DFT results

BaMgF4 (Cmcm) by PBEsol → volume 14.2 Å³ per atom [experiment: BaMgF4 (Cmc21): volume 14.47 Å³/atom (150 K, diffraction)]
C24H20ClNO2S2 (P-1) by vdW-DF-cx (remark: doubtful) → hole mass (harmonic mean over directions) 7.699 m_e